First-principles data

AuAg2Sn in C2/m by AM05 => DOS near E_F (about ±0.4 eV) 0.306 states/eV per atom
Sn7Ge6PbSi2 in Pm by DFT (r2SCAN) => DOS near E_F (about ±0.4 eV) 0.079 states/eV per atom, energy of mixing ΔE_mix (reference states: Sn7Ge6Si3 and Sn7Ge6Pb3, both in space group Pm) 16.60 meV/atom
VFe in Pm-3m by PBEsol+SOC => DOS near E_F (about ±0.4 eV) 1.316 states/eV per atom, max. atomic spin moment m_s 1.376 Bohr magnetons, largest orbital moment magnitude on any atom 0.028 Bohr magnetons [observed: ordered moment 0.9 μB (for Fe, ordered alloy, sublattice average, slight atomic disorder, neutron diffraction)]
CoGe2 in Cmce by DFT (PBEsol) => DOS near E_F (about ±0.4 eV) 0.443 states/eV per atom
Hf2AlN in C2/m by HISS => DOS near E_F (about ±0.4 eV) 0.290 states/eV per atom
Ba4LiZn3Ge4 in I-42m by DFT (PBEsol) => DOS near E_F (about ±0.4 eV) 0.363 states/eV per atom, Voigt–Reuss–Hill shear modulus 21.48 GPa, Young's modulus (Voigt–Reuss–Hill average) 52.75 GPa, elastic constant C11 79.56 GPa, elastic constant C12 5.10 GPa, elastic constant C13 21.19 GPa
Ir6Cu3MgZn2 in Cmm2 by r2SCAN+rVV10+SOC => DOS near E_F (about ±0.4 eV) 0.662 states/eV per atom
Sc2AsSe in C2/m by mBEEF => DOS near E_F (about ±0.4 eV) 0.436 states/eV per atom
LaCo2Si2 in Fmmm by r2SCAN+rVV10 => DOS near E_F (about ±0.4 eV) 0.668 states/eV per atom
SnPbGe4 in Cm by hybrid DFT (HSE06) => DOS near E_F (about ±0.4 eV) 0.100 states/eV per atom, energy of mixing ΔE_mix (reference states: SnGe2 and PbGe2, both in space group Imma) 11.34 meV/atom
Cr2MoMn in R-3m by SCAN+rVV10 (remark: doubtful) => DOS near E_F (about ±0.4 eV) 0.725 states/eV per atom, spin polarisation near the Fermi level 49.19 %, max. atomic spin moment m_s 3.042 Bohr magnetons
TiAg in P-6m2, 1/1 superlattice by DFT (r2SCAN) => DOS near E_F (about ±0.4 eV) 1.167 states/eV per atom, free-carrier plasma energy averaged over all directions 4.340 eV, Drude plasma frequency for light polarized in the basal plane 4.364 eV, ω_p ∥ c 4.292 eV, orientation-averaged ρλ product 8.681 10⁻¹⁶ Ω m², ρλ figure of merit for basal-plane transport 8.627 10⁻¹⁶ Ω m²
YZrSb in P4/nmm by r2SCAN+SOC => DOS near E_F (about ±0.4 eV) 0.767 states/eV per atom
titanium trialuminide (TiAl3) in I4/mmm, constrained to the CrAl3 lattice by rSCAN => DOS near E_F (about ±0.4 eV) 0.488 states/eV per atom
TiTaO4 in I41md by WC => DOS near E_F (about ±0.4 eV) 0.454 states/eV per atom, spin polarisation near the Fermi level 63.52 %, max. atomic spin moment m_s 0.643 Bohr magnetons
triclinic copper tungstate in P-1 by AM05 (remark: not the ground state; doubtful: the run may have ended in a false, metastable or unconverged electronic or spin state) => DOS near E_F (about ±0.4 eV) 0.409 states/eV per atom, max. atomic spin moment m_s 0.000 Bohr magnetons [observed: ordered moment 0.67 μB (for Cu)]
TaNb2IrNi2 in I4/mmm by HISS => DOS near E_F (about ±0.4 eV) 0.634 states/eV per atom, energy of mixing ΔE_mix (reference states: Nb3IrNi2 and Ta3IrNi2, both in space group P4/mmm) -6.166 meV/atom
LiCa2Mg3Au6 in Cmmm by OFR2 => DOS near E_F (about ±0.4 eV) 0.337 states/eV per atom
TaVIr2O8 in Immm, +1% isotropic strain within the (001) plane by hybrid DFT (HSE06) => DOS near E_F (about ±0.4 eV) 0.119 states/eV per atom, max. atomic spin moment m_s 1.114 Bohr magnetons, E_strain 4.796 meV/atom, direction-averaged in-plane stress σ_ip (positive for tension) 7.005 GPa
SnTi2Se6 in R-3 by DFT-LDA => DOS near E_F (about ±0.4 eV) 0.396 states/eV per atom
NaLi2Se3S6 in Imm2 by r2SCAN+D3(BJ)-ATM => DOS near E_F (about ±0.4 eV) 0.194 states/eV per atom
Ba3Au2Cu2As4 in P-3m1 by hybrid DFT (HSE06) => DOS near E_F (about ±0.4 eV) 0.360 states/eV per atom
Cd3Sn3BiAs2Sb3 in Cm by BLYP => DOS near E_F (about ±0.4 eV) 0.181 states/eV per atom
HfCu3SeS3 in R3m by DFT (PBEsol) => DOS near E_F (about ±0.4 eV) 0.689 states/eV per atom, Voigt–Reuss–Hill shear modulus 18.58 GPa, Young's modulus (Voigt–Reuss–Hill average) 47.75 GPa, maximum phonon frequency at Γ (simulation cell) 379.5 cm^-1, energy of mixing ΔE_mix (reference states: HfCu3S4 and HfCu3Se4, both in space group P-43m) -3.872 meV/atom, Poisson's ratio (Voigt–Reuss–Hill average) 0.285